{"formula": "CrNbO4", "sg": "Cmmm", "measured": "CrNbO4 (alloy, P42/mnm): bulk modulus 180 GPa", "xc": "MACE-MPA-0 (machine-learned potential)", "bulk modulus [GPa]": 210}
{"formula": "Ge3Si2C7", "sg": "No. 8", "case": "+1.2% biaxial strain parallel to (100)", "xc": "DFT-PBE", "average DOS within approximately ±0.4 eV of the Fermi level [states/eV per atom]": 0.181, "energy difference ΔE with respect to the unstrained lattice [meV atom⁻¹]": 2.845, "⟨σ_∥⟩ (tension positive) [GPa]": 3.286}
{"formula": "Cr2FeRuN", "sg": "P4/mmm", "case": "-1% biaxial strain in the (110) plane", "xc": "r2SCAN+rVV10", "average DOS within approximately ±0.2 eV of the Fermi level [states/eV per atom]": 1.087}
{"formula": "strontium selenogallate", "sg": "No. 66", "case": "+2.4% biaxial strain parallel to (010)", "xc": "GLLB-SC", "orientationally averaged effective hole mass (harmonic average) [mₑ]": 0.774}
{"formula": "Mo3Nb2TiN6", "sg": "No. 156", "xc": "DFT-PBE", "average DOS within approximately ±0.4 eV of the Fermi level [states/eV per atom]": 0.431}
{"formula": "Al2In4P3Sb3", "sg": "No. 8", "xc": "PET-OMat-S (machine-learned potential)", "remark": "without LO-TO splitting", "ω_max(Γ) [cm^-1]": 347}
{"formula": "AgInTe2", "sg": "R3m", "xc": "vdW-DF-cx", "average DOS within approximately ±0.2 eV of the Fermi level [states/eV per atom]": 0.186, "average Fermi velocity [10⁵ m/s]": 3.521}
{"formula": "AuCuPd", "sg": "P2/m", "case": "+2.4% shear strain between [100] and [010]", "xc": "DFT-PBE", "computed bandgap [eV]": 0.00}